First-principles data

With DFT-r2SCAN, we obtain for ThNi2 [P6/mmm] an atomic volume of 18.1 Å³/atom. Measurements on it find a volume of 17.50 Å³/atom (diffraction).

With DFT-HSE06, we obtain for In2SnTe [I-42d] an atomic volume of 36.5 Å³/atom.

Calculations on Cs₂Te (caesium telluride) [Fm-3m] with r2SCAN+rVV10 yield a density of 3.76 g/cm³, a decomposition energy (negative if stable) of 20 meV/atom and a cohesive energy (E_coh) of 2.59 eV per atom. Experiment gives Cs2Te (Pnma) a density of 4.3 g/cm³ (pycnometric).

Calculations on NiC2O4 [P21/c] with r2SCAN+U yield an atomic volume of 9.8 Å³/atom.

Calculations on PtY₃ [Pnma] with DFT-r2SCAN yield an atomic volume of 28.0 Å³/atom.

Calculations on LiK₂Sb [Cmcm] with diffusion Monte Carlo on cohesion (with LDA's fixed nodes) yield a diffusion Monte Carlo cohesive energy of 2.09 eV per atom.

With PBEsol+DMFT at 600 K with a fixed double counting, we obtain for Ga₄Mn₃ [C2/m] a magnetic-ion share of the DMFT DOS at the gap edge where that share is smaller (0 if gapless or if a wide band sets the gap) of 0.00 % and an average long-lived magnetic moment of the Mn atoms from DMFT of 2.89 μB.

Calculations on Cu₄Pt₅ [P-3m1] with DFT-r2SCAN yield a total magnetic moment per atom of 0.00 μB per atom.